evGW0 run on hexagonal Y₂O₂S finished: computed band gap = 5.06 eV [experiment: band gap = 4.7 eV]
r²SCAN+rVV10 run on Tl₂HgSnTe₄ (I-42m, no. 121) finished: volume = 32.5 Å³ per atom [experiment: volume = 31.54 Å³/atom (175 K, diffraction)]
r²SCAN+rVV10 run on HfCl₄ (P2/c, no. 13) finished: volume = 26.8 Å³ per atom [experiment: volume = 27.35 Å³/atom (diffraction)]
r²SCAN+rVV10 run on NbOCl₃ (Cc, no. 9) finished: volume = 23.1 Å³ per atom [experiment: NbOCl3 (P-421m): volume = 23.43 Å³/atom (diffraction)]